First-principles data

| compound | space group | system | functional | remark | result | expt. |
|---|---|---|---|---|---|---|
| ordered In0.75Ga0.25Te | #97 | under 0.5 GPa | DFT-r2SCAN | - | relative volume change -2.058 % | - |
| SnPd2Li | #225 | - | BLYP | - | enthalpy of formation -0.6 eV/atom | - |
| ordered Sn0.5Si1.5GeC | #156 | - | PET-OMat-S (machine-learned potential) | - | bulk modulus K 94 GPa | - |
| TiN | #194 | uniaxial [11-20] strain of +1% | MEAM (force field) | - | V/N 10 A^3/atom | unstrained TiN (Fm-3m): volume = 9.51 Å³/atom (diffraction) |
| RhPt2 | P-3m1 | +2.25% biaxial strain in the (0001) plane, other dimensions held | CHGNet 0.3.0 (machine-learned potential) | without LO-TO splitting | highest optical phonon frequency at Γ 127 cm-1 | - |
| SnHfSrBaO6 | #131 | - | MACE-MPA-0 (machine-learned potential) | - | V/N 14 A^3/atom | - |
| cubic CoSe2 | Pa-3 | -1% uniaxial strain along [111] | DFT-PBEsol | - | electronic density of states near the Fermi level (within about 0.4 eV) 0.718 states/eV per atom; strain energy 0.891 meV per atom; tension-positive uniaxial stress -1.798 GPa | - |
| SnHfS4 | #59 | - | DFT-PBEsol | doubtful | me* 0.28 m₀ | - |
| Zn2AsBr | #160 | - | DFT (LDA) | - | ρ 5.009 g cm⁻³; avg. NN distance rNN 2.404 Å; a-axis lattice constant 4.060 Å; lattice parameter c 19.90 Å; mean first-shell distance at the Zn site 2.464 Å | - |
| Ru2PdNiSi8 | P2/m | - | DFT-r2SCAN | - | average distance from the Pd site to its 8 nearest neighbors 2.501 Å | - |
| ordered K0.5Li0.5TaO3 | #146 | - | rSCAN | doubtful: it includes the strain energy of another functional's geometry | enthalpy of formation -2.9 eV/atom | - |
| PbTiSrBaO6 | #25 | (001)-plane biaxial strain: +1.6% | DFT-r2SCAN | - | a-axis lattice constant 5.831 Å; b-axis lattice constant 5.866 Å; lattice parameter c 4.192 Å; ρ 6.670 g cm⁻³; avg. NN distance rNN 2.122 Å; smallest first-neighbour distance of barium 2.868 Å | - |